Computed values

[DFT (r2SCAN)] Bi2Re2O9 in I4/mmm: calculated Eg = 0.00 eV
[DFT (r2SCAN)] cubic Be2 Fe6 N1 in Fm3̄m: calculated Eg = 0.00 eV
[GW (G₀W₀@r2SCAN)] low quartz (SiO₂): calculated Eg = 9.75 eV; vs measured: band gap = 9.0 eV (quartz, approximate)
[G0W0 with spin-orbit coupling] rhombohedral O3 Y2 in R3̄c: calculated Eg = 6.59 eV; vs measured: O3 Y2 (Ia-3): band gap = 5.7 eV
[DFT (r2SCAN)] LiSi2N3 in P61: calculated Eg = 4.83 eV; vs measured: LiSi2N3 (Cmc21): band gap = 6.4 eV (powder)
[hybrid DFT (HSE06)] triclinic B4 C1 in P1̄: calculated Eg = 3.76 eV; vs measured: B4 C1 (R-3m): band gap = 2.09 eV (boron carbide, exact stoichiometry not stated; later revised value)
[hybrid DFT (HSE06)] β-NaFeO2-type CdGeN₂: calculated Eg = 2.26 eV
[DD-r2SCANH with spin-orbit coupling] K2NiF4-type Ba₂SnO₄: calculated Eg = 5.54 eV
[r2SCAN+rVV10] tetragonal Cd1 F1 Sb1 Sr1 in P4/nmm: calculated Eg = 1.06 eV
[DFT (LDA)] Nb2CS MAX phase in P63/mmc: calculated Eg = 0.00 eV; vs measured: band gap = 0 eV (a metal, no gap)
[DFT (r2SCAN)] orthorhombic In2 Mg3 N2 S6 Zn3 in Pca2₁: calculated Eg = 1.11 eV
[r2SCAN+rVV10] rhombohedral Cd1 Ga15 Hg7 In1 O32 in R3m: calculated Eg = 1.16 eV
[hybrid DFT (HSE06)] cubic Al6 Hg4 Te13 in I4̄3m: calculated Eg = 0.63 eV
[hybrid DFT (HSE06)] rhombohedral Ca3 Cd1 Hf4 O12 in R3: calculated Eg = 5.74 eV
[hybrid DFT (HSE06)] BeGeN2 in I-42d: calculated Eg = 4.45 eV; vs measured: BeGeN2 (Pmc21): band gap = 4.9 eV (powder, diffuse reflectance)
[hybrid DFT (HSE06)] trigonal Cd3 F7 Sb3 Sr5 in P3: calculated Eg = 1.18 eV
[hybrid DFT (HSE06)] monoclinic Ca1 Co2 O4 in P2₁/m: calculated Eg = 4.10 eV
[hybrid DFT (HSE06)] tetragonal F4 In2 Mg1 in P4₂/mbc: calculated Eg = 2.16 eV
[DFT (r2SCAN)] orthorhombic Be1 O10 Si2 Zn4 in C222₁: calculated Eg = 2.87 eV
[DFT (r2SCAN)] triclinic Hf4 O11 Zr2 in P1̄: calculated Eg = 0.66 eV
[hybrid DFT (HSE06)] beta-TeO₃: calculated Eg = 3.02 eV; vs measured: band gap = 3.25 eV (VF3-type rhombohedral (phase I, beta-TeO3), powder)
[DFT (r2SCAN)] monoclinic Bi1 La1 O12 Ta2 Y2 in P2/c: calculated Eg = 2.13 eV
[DFT (r2SCAN)] V5AlC2 in Immm: calculated Eg = 0.00 eV
[DFT (r2SCAN)] cubic Ga1 Lu1 Ru2 in Fm3̄m: calculated Eg = 0.00 eV
[hybrid DFT (HSE06)] tetragonal Cu1 Na1 O6 Ta2 in P4₂/nmc: calculated Eg = 1.33 eV
[DFT (r2SCAN)] tetragonal Be1 V2 in I4/mcm: calculated Eg = 0.00 eV
[hybrid DFT (HSE06)] trigonal Al1 N5 Na2 O1 Si3 in P3₁: calculated Eg = 5.33 eV
[evGW0] tetragonal O4 Rb1 Sc1 Si1 in I4̄: calculated Eg = 7.48 eV
[hybrid DFT (HSE06)] tetragonal Ba3 Cd2 F4 Sb2 in I4/mmm: calculated Eg = 1.08 eV
[hybrid DFT (HSE06)] rhombohedral La2 O7 Th2 in R3̄m: calculated Eg = 5.59 eV
[DFT (r2SCAN)] tetragonal Ag2 F8 Sr1 in I422: calculated Eg = 1.98 eV
[DFT (r2SCAN)] tetragonal Bi1 Cu2 Sc5 in P4/mmm: calculated Eg = 0.00 eV